Simulation summary

Within r2SCAN-L, InAlAsSb [Pmm2] (under an applied pressure of 0.5 GPa) is found to have an atomic volume of 28.5 Å³/atom.
Within CHGNet 0.3.0+D3(BJ) (machine-learned potential), InGa3P3As [R3m] ((0001) plane strained biaxially by -0.5%) is found to have an atomic volume of 21.8 Å³/atom.
Mg3ZnO4 [P-43m] was studied in GGA-PBEsol, where its atomic volume equals 11.9 Å³/atom.
Cs2KAl3Bi3H3 [R3] was studied in LDA, where its atomic volume equals 26.9 Å³/atom.
Ga3Ge [Fm-3m] was studied in vdW-DF-cx, where its atomic volume equals 19.3 Å³/atom.
Within GGA-PBEsol, Na3H2F [I4/mmm] is found to have an atomic volume of 13.2 Å³/atom.
AgCuSc2S4 [I-42m] was studied in HISS, where its atomic volume equals 22.6 Å³/atom.
Within r²SCAN, Li3PO4 [I-42m] is found to have an atomic volume of 9.6 Å³/atom. As measured, Li3PO4 (Pnma) has a volume of 9.83 Å³/atom (diffraction).